DFT results

Within PBEsol, orthorhombic InGaPAs (Pmm2, #25) is found to have a computed energy gap of 0.31 eV.

rhombohedral V3Mo2 (11-20) (R-3m, #166) (8.5 Å film) was studied in HSE06, where its computed energy gap equals 0.00 eV.

monoclinic Al3GaC3 (Pm, #6) was studied in HSE06, where its computed energy gap equals 2.02 eV.

Within HSE06, monoclinic yttrium monocarbide (0 1 0) (C2/m, #12) (5.2 Å film) is found to have a computed energy gap of 0.00 eV.

Al2S2Se (C2/m) was studied in HSE06+D3(BJ), where its computed energy gap equals 2.87 eV.

Within HSE06, monoclinic Mg4CuGa (0 0 1) (C2/c, #15) (9.5 Å film) is found to have a computed energy gap of 0.00 eV.

tetragonal YPd2Si2 (I4/mmm, #139) was studied in PBEsol, where its computed energy gap equals 0.00 eV. As measured, it has a band gap of 0 eV (a metal, no gap).

Within HSE06, triclinic Sc8Hf2Zr (1 0 0) (P-1, #2) (15.8 Å film) is found to have a computed energy gap of 0.00 eV.

orthorhombic LaYPt2 (1 1 0) (Amm2, #38) (10.2 Å film) was studied in HSE06, where its computed energy gap equals 0.00 eV.

Within optPBE-vdW, rhombohedral Fe2Co3 (10-11) (R-3m, #166) (8.5 Å film) (remark: not the ground state) is found to have a computed energy gap of 0.00 eV.

cubic LiMoOsAl (1 1 0) (F-43m, #216) (8.5 Å film) was studied in HSEsol, where its computed energy gap equals 0.00 eV.

trigonal FeCo3Pd2 (10-10) (P-3m1, #164) (4.5 Å film) was studied in HSEsol, where its computed energy gap equals 0.00 eV.

trigonal BaGaGeH (P3m1, #156) was studied in HSE06, where its computed energy gap equals 0.83 eV.

Within HSE06, hexagonal Mg2PtSn (0001) (P6_3/mmc, #194) (8.4 Å film) is found to have a computed energy gap of 0.00 eV.

Within HSE06, orthorhombic Sr2Zn3O5 (0 1 0) (Immm, #71) (4.2 Å film) is found to have a computed energy gap of 3.21 eV.

rhombohedral PbSnTe2 (11-20) (R3m, #160) (6.6 Å film) was studied in HSE06, where its computed energy gap equals 0.97 eV.

Within PBEsol, monoclinic ZrHgS2 (1 0 0) (C2/c, #15) (15.5 Å film) is found to have a computed energy gap of 0.00 eV.

Within GLLB-SC, chalcopyrite cadmium silicon arsenide is found to have a computed energy gap of 1.31 eV. Experiment gives it a band gap of 1.55 eV (chalcopyrite, 298 K, direct).

Within HSE06, monoclinic lithium triniobate (P2_1/c, #14) is found to have a computed energy gap of 4.62 eV. As measured, it has a band gap of 3.76 eV (powder, diffuse reflectance).

The (001) surface of Sc2SiSe (Cmcm) (5.6 Å film) was studied in HSE06, where its computed energy gap equals 0.00 eV.

Within HSE06, orthorhombic K2PdF3Br (Amm2, #38) is found to have a computed energy gap of 2.79 eV.

Within r2SCAN, tetragonal Ru3Ir2NiAl2 (1 1 0) (P4/mmm, #123) (9.6 Å film) is found to have a computed energy gap of 0.00 eV.

Within HSEsol, tetragonal Y4InSe3 (I4/mmm, #139) is found to have a computed energy gap of 0.00 eV.

Within HISS, a sheet of HfSn3S5Se3 (Pm) (1 layer) is found to have a computed energy gap of 1.36 eV.

trigonal RhCu2 (0001) (P-3m1, #164) (18.8 Å film) was studied in PBEsol, where its computed energy gap equals 0.00 eV.

Within HISS, hexagonal LaH3O3 (0001) (5.7 Å film) is found to have a computed energy gap of 6.18 eV.

A thin (010)-oriented layer of Bi5Sb7 (about 13 Å thick ({11-20} on the underlying hexagonal axes), with P for the outermost Sb) was studied in PBEsol, where its computed energy gap equals 0.25 eV.

rhombohedral La2CuSi (R3m, #160) was studied in LDA, where its computed energy gap equals 0.00 eV.

Within r²SCANh, ZnIn2Se4 (Cm) is found to have a computed energy gap of 0.65 eV. Experiment gives ZnIn2Se4 (defect chalcopyrite, I-4) a band gap of 1.82 eV (photoelectric).

The (110) surface of TiIrO4 (I41md) (4.6 Å film) was studied in HSE12s, where its computed energy gap equals 0.00 eV.

Within HSE06, tetragonal Sc4FeZn3 (1 1 0) (P4/mmm, #123) (11.3 Å film) is found to have a computed energy gap of 0.00 eV.

chalcopyrite cadmium germanium arsenide (I-42d, #122) was studied in HSE06, where its computed energy gap equals 0.47 eV. Experimentally, it has a band gap of 0.53 eV.